Simulation summary

Si<sub>4</sub>Ti<sub>3</sub>W (Pmm2, #25), +1% equibiaxial strain in (001) | DFT (PBE) | DOS within ~0.2 eV of E<sub>F</sub> 0.495 states/eV per atom | ΔE vs. the undeformed cell 2.418 meV atom⁻¹ | mean in-plane stress σ<sub>∥</sub> (positive = tensile) 2.952 GPa
anti-CdI2-type Ag<sub>2</sub>O | PBE+D4 | density of states at the Fermi level 0.674 states/eV per atom | Fermi-surface average of v<sub>F</sub> 3.665 10⁵ m/s
MoNb<sub>3</sub>S<sub>8</sub> (Cm, #8), -1.2% equibiaxial strain in (100) | PBE+D3(BJ) | calculated energy gap 0.0 eV
Ag<sub>3</sub>CuIn<sub>8</sub> (C222, #21) | PBE+D3(BJ) | calculated energy gap 0.0 eV
Cd<sub>3</sub>HgS<sub>4</sub> (P3m1, #156), ε_[11-20] = -1%, uniaxial | MACE-MPA-0+D3(BJ) (machine-learned potential) | ΔE vs. the undeformed cell 0.259 meV atom⁻¹ | longitudinal stress in uniaxial tension (+) or compression (−) -0.336 GPa
rock-salt ClLi, ε_[001] = -1.6%, uniaxial | DFT (PBEsol) | volume per atom 16 Å3/atom [experiment: unstrained ClLi (Fm-3m): volume = 17.00 Å³/atom (diffraction)]
CdO<sub>3</sub>Sn (R32, #155) | WC | calculated energy gap 0.5 eV [experiment: CdO3Sn (Pnma): band gap = 3.0 eV (powder)]
Na<sub>2</sub>Ni<sub>2</sub>O<sub>7</sub>Si<sub>2</sub> (Ama2, #40) | r2SCAN meta-GGA | net magnetic moment μ 0.3 μB/atom
omega-phase Nb | rev-vdW-DF2 (remark: doubtful: the average over energy may be far from the value at the Fermi level itself, and can even change the other way) | DOS within ~0.2 eV of E<sub>F</sub> 0.959 states/eV per atom
CeGa<sub>2</sub>SbTi<sub>2</sub> (P4mm, #99), at 1 GPa | DFT (PBE) | net magnetic moment μ 0.1 μB/atom
Br<sub>6</sub>Na<sub>3</sub>Y (Fm-3m, #225), at 4 GPa | PBE0@PBE | calculated energy gap 5.0 eV
Ga2ScAlO6 (R3) | DFT (PBEsol) | electron effective mass m* 0.36 m_e
Li<sub>16</sub>N<sub>8</sub>Nb<sub>2</sub>O (R-3, #148), +0.8% equibiaxial strain in (0001) | PET-OMat-S (machine-learned potential) | ΔE vs. the undeformed cell 0.585 meV atom⁻¹ | mean in-plane stress σ<sub>∥</sub> (positive = tensile) 1.192 GPa
Zr5Nb (Pmmm) | DFT (PBE) | DOS within ~0.2 eV of E<sub>F</sub> 1.470 states/eV per atom
TiCoBi (F-43m), on the lattice of ZrCoBi | DFT (PBEsol) | calculated energy gap 0.8 eV
GaSb (P-6m2, #187) | DFT-LDA | volume per atom 22 Å3/atom
AuIn<sub>4</sub>Pd<sub>3</sub> (P3m1, #156) | MACE-MPA-0 (machine-learned potential) | formation energy per atom -0.2 eV per atom
Sn3Si5 (Pm) | SevenNet-l3i5 (machine-learned potential) (remark: without LO-TO splitting) | highest Γ-point phonon frequency 424 cm-1
CuLi<sub>2</sub>NaS<sub>2</sub> (P-6m2, #187) | DFT (PBEsol) | formation energy per atom -0.7 eV per atom
NbMn2Al (Fm-3m), +1% biaxial strain in the (001) plane | r2SCAN meta-GGA | net magnetic moment μ 1.1 μB/atom
Ta6SnGe (Pm-3, cubic), (001)-plane biaxial strain: +1% | DFT (PBEsol) | DOS within ~0.2 eV of E<sub>F</sub> 1.107 states/eV per atom | ΔE vs. the undeformed cell 2.817 meV atom⁻¹ | mean in-plane stress σ<sub>∥</sub> (positive = tensile) 3.224 GPa
Ge<sub>5</sub>Si<sub>4</sub>Sn (Cm, #8), ε_[001] = +1.6%, uniaxial | HSE06 hybrid DFT | calculated minimum direct energy gap 1.183 eV
MgMnO<sub>3</sub> ilmenite | r2SCAN meta-GGA | calculated energy gap 2.7 eV
GaAlN2 (Cm), +1% uniaxial strain along [010], other dimensions held | DFT (PBEsol) | electron effective mass m* 0.24 m_e
CdMgO<sub>6</sub>Zn<sub>4</sub> (Cm, #8) | MACE-MPA-0+D3(BJ) (machine-learned potential) | volume per atom 13 Å3/atom
N<sub>7</sub>Sc<sub>6</sub>Y (Immm, #71) | DFT (PBE) | formation energy per atom -1.9 eV per atom
O<sub>4</sub>SiSn (Cmmm, #65) | DFT (PBEsol) | calculated minimum direct energy gap 2.071 eV
Se<sub>2</sub>SnTeZn<sub>2</sub> (I4/mmm, #139) | DFT-LDA | formation energy per atom -0.2 eV per atom
GeO<sub>4</sub>Si (C2, #5), ε_[100] = -0.75%, uniaxial | DFT (PBEsol) (remark: doubtful) | hole eff. mass (directional harmonic avg.) 4.649 m_e
Fe<sub>2</sub>Sb (P4/nmm, #129) | rVV10 (remark: not the ground state) | DOS within ~0.4 eV of E<sub>F</sub> 1.449 states/eV per atom | highest spin moment of any atom 2.121 Bohr magnetons
B2 PtTi (Pm-3m, #221) | r2SCAN meta-GGA (remark: without LO-TO splitting) | highest Γ-point phonon frequency 143 cm-1
Cu<sub>3</sub>Se<sub>2</sub> (P-42<sub>1</sub>m, #113), under biaxial strain of +2% in the (001) plane, other dimensions fixed | r2SCAN+D3(BJ)-ATM | calculated energy gap 0.0 eV